Q: What does PBEsol give for ZrTi3 [Pm-3m]?
A: The density ρ is 5.420 g cm⁻³, the mean nearest-neighbour (NN) spacing is 2.941 Å, the lattice parameter a is 4.159 Å, the average nearest-neighbor distance around Zr (CN = 12) is 2.941 Å and the average nearest-neighbor distance around Ti (CN = 12) is 2.941 Å.

Task: estimate the AM05 result for Hf2IrNi3 [R-3m].
Answer: near-Fermi-level density of states (DOS, window half-width ≈ 0.2 eV) 0.775 states/eV per atom

Task: estimate the PET-OMat-S (machine-learned potential) result for Nb3V2CN4 [P3m1].
Answer: mean atomic volume 10 Å³ per atom

Task: estimate the rVV10 result for NiO2 (nickel dioxide) [P63mc] (+1.5% biaxial strain in the (0001) plane, other dimensions held) (remark: doubtful: it relaxed to a cell whose proportions differ from the given one's by over 8%).
Answer: calculated VBM–CBM gap 0.7 eV

Q: What does LDA give for W2MoB2 [P4/mbm]?
A: The mean atomic volume is 11 Å³ per atom.

Q: What does HSE06 give for Y2ZnIn [P4/mmm] (-1.2% uniaxial strain along [001]) (remark: without LO-TO splitting)?
A: The ω_max(Γ) is 160 cm-1.

Q: What does BEEF-vdW give for IrRhPt4Al6 [I4/mmm]?
A: The calculated VBM–CBM gap is 0.0 eV.

Q: What does PBEsol give for wurtzite cadmium sulphide [P63mc]?
A: The average κL at 300 K is 13.93 W/m·K, the κ_lat ⊥ c at 300 K is 13.50 W/m·K, the lattice thermal conductivity parallel to c (300 K) is 14.79 W/m·K and the directionally averaged lattice thermal conductivity at 300 K without isotope scattering is 14.64 W/m·K.
Experimentally, it has a thermal conductivity of 0.16 W/(cm K) (283 K), a thermal conductivity of 14 W/(m K) (greenockite, in the basal plane) and a thermal conductivity of 0.2 W/(cm K) (wurtzite, along c).

Task: estimate the PBEsol result for MgHg2Cd2S5 [Imm2] (remark: doubtful).
Answer: mean high-frequency relative permittivity 7.522 and long-wavelength index of refraction (isotropic average) 2.743

Task: estimate the r2SCAN result for LiCa2PSe [P4/mmm] (-4.5% biaxial strain in the (001) plane).
Answer: elastic strain energy 49.10 meV/atom and half-trace of the in-plane stress tensor (compression negative) -7.375 GPa

Q: What does BLYP give for Cu3Se2 [R32] (remark: doubtful: it includes the strain energy of another functional's geometry)?
A: The heat of formation is 0.0 eV atom⁻¹.
Experimentally, Cu3Se2 (P-421m) has a formation enthalpy of -96.8 kJ/mol (298 K).

Task: estimate the PET-OMat-S (machine-learned potential) result for BaAgAl6 [P4/mmm].
Answer: shear modulus (VRH average) 25.78 GPa, Young's modulus E in the Hill approximation 67.02 GPa, single-crystal elastic constant C11 92.43 GPa, single-crystal elastic constant C12 17.63 GPa, single-crystal elastic constant C13 49.08 GPa and single-crystal elastic constant C33 97.98 GPa

Q: What does mBEEF give for KN3 (potassium azide) [R-3m]?
A: The mean atomic volume is 20 Å³ per atom.
In the lab, KN3 (I4/mcm) shows a volume of 16.62 Å³/atom (diffraction).

Q: What does PET-OMat-S (machine-learned potential) give for YIr [P63/mmc]?
A: The single-crystal elastic constant C44 is 40.78 GPa, the Hill-averaged Poisson ratio is 0.332, the vL (polycrystal) is 4.009 km/s, the S-wave velocity of the polycrystalline material is 2.010 km/s and the elastic Debye temperature θD is 235.7 K.

Task: estimate the SevenNet-l3i5 (machine-learned potential) result for Ta2GaC MAX phase [P63/mmc] (+2.4% biaxial strain in the (0001) plane, other dimensions held).
Answer: elastic strain energy 18.42 meV/atom and half-trace of the in-plane stress tensor (compression negative) 8.131 GPa

Q: What does PBEsol give for InGa2AlN2As2 [Pm] (on the lattice of InGa2AlN2P2)?
A: The near-Fermi-level density of states (DOS, window half-width ≈ 0.2 eV) is 0.135 states/eV per atom.

Q: What does HSE06 give for Ag3B [P6322] (on the lattice of Pd3B)?
A: The near-Fermi-level density of states (DOS, window half-width ≈ 0.2 eV) is 0.137 states/eV per atom.

Task: estimate the HSE06 result for Al5As2P3 [R3m] (+1.5% biaxial strain in the (0001) plane).
Answer: mean atomic volume 22 Å³ per atom

Q: What does DD-PBE0 give for Na2Hf2O5 [C2/m]?
A: The calculated VBM–CBM gap is 6.6 eV.

Q: What does PBEsol give for MgCu2SiS2Se2 [Fmm2] (remark: doubtful)?
A: The static εr is 10.

Task: estimate the MS-B86bl result for YZnGa [P63mc] (at 4 GPa).
Answer: near-Fermi-level density of states (DOS, window half-width ≈ 0.2 eV) 0.173 states/eV per atom

Q: What does HSE06 give for AgVF6 [C2/m] (+2% uniaxial strain along [010])?
A: The calculated VBM–CBM gap is 2.1 eV.

Task: estimate the MACE-MPA-0 (machine-learned potential) result for SrZrCo2 [P4/mmm].
Answer: single-crystal elastic constant C44 21.66 GPa, Hill-averaged Poisson ratio 0.278, vL (polycrystal) 4.063 km/s, S-wave velocity of the polycrystalline material 2.255 km/s and elastic Debye temperature θD 273.7 K

Task: estimate the AM05 result for Mo2MnVPt4 [Cmmm] (on the lattice of Ta2MnVPt4).
Answer: near-Fermi-level density of states (DOS, window half-width ≈ 0.2 eV) 0.889 states/eV per atom, spin polarization near EF 6.78 % and largest atomic spin magnetic moment 3.093 μ_B